Simulation summary

In the lab, Cs2NaInCl6 (Fm-3m) shows an optical gap of 4.9 eV (powder, UV-vis absorption).
Task: estimate the HSEsol result for Cs2NaInCl6 [Fm-3m].
Answer: calculated band gap 4.58 eV

Q: What does hybrid DFT (HSE06) give for orthorhombic F1 N1 Ti1 [No. 74]?
A: The calculated band gap is 2.35 eV.

Experiment gives Na1 O3 Sb1 (ilmenite, R-3) a band gap of 3.6 eV.
Q: What does DFT (r2SCAN) give for orthorhombic Na1 O3 Sb1 [No. 74]?
A: The calculated band gap is 1.71 eV.

Q: What does DFT (r2SCAN) give for tetragonal Ag1 Li2 Sn2 [No. 141]?
A: The calculated band gap is 0.00 eV.

Q: What does DFT (r2SCAN) give for Ra2SrMoO6 [C2/m]?
A: The calculated band gap is 2.57 eV.

Q: What does DFT (r2SCAN) give for RbGaH2 [Pnma]?
A: The calculated band gap is 1.52 eV.

Task: estimate the hybrid DFT (HSE06) result for trigonal C2 Mg1 N2 [No. 164].
Answer: calculated band gap 5.50 eV

Task: estimate the hybrid DFT (HSE06) result for monoclinic Hf1 O6 Se2 [No. 14].
Answer: calculated band gap 5.69 eV

Q: What does HSEsol give for trigonal Ag3 Cs1 Te2 [No. 164]?
A: The calculated band gap is 2.51 eV.

Task: estimate the hybrid DFT (HSE06) result for trigonal Cd1 Hg1 Se2 [No. 154].
Answer: calculated band gap 1.53 eV

Task: estimate the DFT (r2SCAN) result for tetragonal F4 Mn1 [No. 139].
Answer: calculated band gap 0.31 eV

Q: What does hybrid DFT (HSE06) give for rhombohedral Cl1 O1 Rb3 [No. 167]?
A: The calculated band gap is 1.82 eV.

Task: estimate the DFT (r2SCAN) result for orthorhombic Co1 S1 Se1 [No. 31].
Answer: calculated band gap 0.00 eV

Q: What does hybrid DFT (HSE06) give for monoclinic Al2 Cl1 F1 O2 [No. 11]?
A: The calculated band gap is 7.39 eV.

Q: What does hybrid DFT (HSE06) give for orthorhombic Bi1 La1 O2 Te1 [No. 62]?
A: The calculated band gap is 1.79 eV.

Q: What does hybrid DFT (HSE06) give for Rb2AgVSe4 [Fddd]?
A: The calculated band gap is 1.98 eV.